R8 germanium(101̄0) surface, slab thickness 3.6 Å, H-passivated by RPBE → electron affinity 2.8 eV
monoclinic molybdenum(IV) telluride by LDA (remark: doubtful: it includes the strain energy of another functional's geometry) → energy of formation -0.3 eV/atom; vs expt.: formation enthalpy = -84 kJ/mol (powder, 298.15 K, quoted from O'Hare and Hope)
Hf4ZrSe10 in C2/m by r²SCAN+D3(BJ) → lattice constant a 6.498 Å, lattice constant b 18.76 Å, lattice constant c 6.193 Å, density 7.016 g/cm³, mean distance to the nearest neighbour 2.663 Å, β of the conventional cell 90.00 °
rhombohedral Ti₂CN in R3̄m by PBE → density of states within about 0.4 eV of the Fermi level 0.306 states/eV per atom
rhombohedral ordered In₀.₆Al₀.₄P₀.₂As₀.₈(112̄0) surface in R3m, slab thickness = 4.2 Å by SCAN → electron affinity 3.6 eV
Janus SnSSe in P3m1, sheet, number of layers: 4 by HSE06@PBE → computed band gap 1.1 eV; vs expt.: SnSSe (alloy, P-3m1): band gap = 1.59 eV (nanostructure, diffuse reflectance)
tetragonal AgInNa₂H₄O₄ in I4̄2m by PBE+D3(BJ) → computed band gap 0.6 eV
HfSi2, (001) film, about 9 Å thick, with Ta for the outermost Hf by PBEsol → density of states within about 0.2 eV of the Fermi level 0.350 states/eV per atom
Mg3HgSTe3 in P3m1, (11-20) surface, 6.7 Å film by HSE06@PBE → computed band gap 2.6 eV
trigonal Al₅InAs₆ in P3̄m1 by PBE → lattice constant a 3.816 Å, lattice constant c 18.59 Å
Sb2SeTe2 in R3m by PBE+D3(BJ) → lattice constant a 4.188 Å, lattice constant c 28.99 Å, density 6.535 g/cm³, mean distance to the nearest neighbour 2.948 Å, mean spacing of the layers 9.664 Å
tetragonal ordered Al₀.₂₅In₀.₂₅Ga₀.₅As in P4̄2m by LDA → computed band gap 0.5 eV
trigonal Ga₂AlIn₃N₆ in P31m by PBEsol → mean electron mass 0.09 m_e
CeS (cerium monosulfide), (110) film, around 10 angstroms thick, outermost cerium swapped out for manganese by PBE (remark: doubtful) → work function 4.4 eV
orthorhombic ordered Sn₀.₅Si₀.₅O₂ in C222₁ by vdW-DF2 → energy of formation -2.0 eV/atom
SbN (antimony mononitride), sheet by PBEsol → electron affinity 3.2 eV
GaTe (gallium monotelluride), neutral gallium-site vacancy in a sheet, +2.4% in-plane biaxial strain, 36-atom supercell by LDA (remark: doubtful) → work function 5.4 eV
monoclinic NbTi₅N₆ in C2/m, neutral interstitial carbon, 36-site supercell by r2SCAN → density of states within about 0.4 eV of the Fermi level 0.383 states/eV per atom
2H-WTe2 in P63/mmc, sheet, 3 layers by HSE06@PBE → ionization energy 4.7 eV
Pb2Sn2SeS5, sheet by PBE (remark: doubtful: it includes the strain energy of another functional's geometry) → energy of mixing from PbSnSe3 and PbSnS3 as such sheets 4.427 meV/atom
CdZnPF in P-6m2, (11-20) surface, 4.0 Å film by LDA → ionization energy 5.8 eV
cubic Ni₃CoSi₈ in Pm3̄m, neutral interstitial silicon, 24-atom supercell, referenced to the pure elements by SevenNet-l3i5 (machine-learned potential) → defect formation energy 3.0 eV
monoclinic TaZr₂HfS₈ in P2 by PBE+D3(BJ) → computed band gap 0.0 eV
hexagonal Nb₃CN₂ in P6̄m2, neutral niobium-site vacancy (next to 3 C and 3 N), 24-atom supercell, referenced to the pure elements by PET-OMAD-S (machine-learned potential) → defect formation energy 4.7 eV